vdW-DF3-opt2 predicts that rock-salt indium monoselenide (remark: without LO-TO splitting) has a highest Γ-point phonon frequency of 94 cm-1. In experiments on InSe (gamma (layered), R3m), the highest zone-centre phonon is 227 cm⁻¹ (Raman).

DFT (LDA) predicts that NaCu3S2 in P-3m1 (remark: doubtful: it relaxed to a cell whose proportions differ from the given one's by over 8%) has a volume per atom of 18.2 Å³ per atom.

DFT-HSE06 gives KHBr2 in #15 a calculated band gap Eg of 5.59 eV.

DFT-r2SCAN gives Hg4BeS4Te in #44 (remark: without LO-TO splitting) a highest Γ-point phonon frequency of 465 cm-1.